We ran DFT-PBEsol on chalcopyrite CuGaS2 [I-42d] (+1.5% biaxial strain in the (001) plane, other dimensions held) (remark: without LO-TO splitting) and found that its top zone-centre optical mode is 340 1/cm. In experiments on unstrained CuGaS2 (chalcopyrite, I-42d), the highest zone-centre phonon is 372 cm⁻¹ (Raman spectroscopy). We ran DFT-PBEsol on Be₄Te₃Se [#38] (+1% biaxial strain in the (010) plane) (remark: without LO-TO splitting) and found that its top zone-centre optical mode is 520 1/cm. When NaRhS2 [P-3m1] (+2% uniaxial strain along [11-20], other dimensions held) is calculated with DFT-r2SCAN (remark: without LO-TO splitting), the top zone-centre optical mode is 320 1/cm. When InAlSi2 [P4/mmm] is calculated with DFT-HSE06 (remark: doubtful: it relaxed to a cell whose proportions differ from the given one's by over 8%; without LO-TO splitting), the top zone-centre optical mode is 273 1/cm. When HgMgSe₂ [#26] (+3.6% biaxial strain in the (001) plane, other dimensions held) is calculated with DFT-r2SCAN (remark: without LO-TO splitting), the top zone-centre optical mode is 252 1/cm. We ran DFT-HSE06 on CsKTe [#131] (remark: without LO-TO splitting) and found that its top zone-centre optical mode is 106 1/cm. We ran DFT-r2SCAN on Mg4Cu4As3P [I4mm] (remark: without LO-TO splitting) and found that its top zone-centre optical mode is 294 1/cm. We ran DFT-r2SCAN on Cu2ZnGeTe4 [I-42m] (remark: without LO-TO splitting) and found that its top zone-centre optical mode is 223 1/cm.